compound; space group; system; observed; theory; remark; result
fluorite calcium fluoride; -; -; smallest direct gap 12.1 eV (far-UV reflectance); HSE06@PBE; -; theoretical smallest direct gap 9.472 eV
Al1 As6 Ga3 In2; Cm, no. 8; -; -; MACE-MPA-0 (machine-learned potential); -; volume 25.6 Å³/atom
Mo (molybdenum); -; (001) facet, 6.3 Å film; -; DFT (PBEsol); -; density of states within about 0.2 eV of the Fermi level 1.297 states/eV per atom
Al1 As4 Ga2 In1; P4̄m2, no. 115; neutral vacancy on the indium sublattice (V_In), 64-atom cell, from the pure elements; -; r2SCAN+D3(BJ); doubtful: it includes the strain energy of another functional's geometry; formation energy 3.55 eV
Bi2 In1 Sb1 Te6; -; bismuth-site lead (Pb_Bi) (site 1 of 2) in a sheet, 1 in 4; -; HSE03; doubtful; "theoretical widest gap near the Fermi level 0.568 eV; net spin moment of the cell 0.499 μB; largest spin moment on one atom 0.053 μB"
Co1 Ru3 Si8; Pm3̄m, no. 221; -; -; DFT (PBEsol); -; bulk modulus 186 GPa
As2 Ga2 In3 P3; Cm, no. 8; -; -; HSE06@PBE; -; theoretical band gap 0.81 eV
Ge1 Mg1 Mn1; -; (001) slab, about 13 Å thick, with Ga for the outermost Mg; -; DFT (PBE); -; theoretical band gap 0.00 eV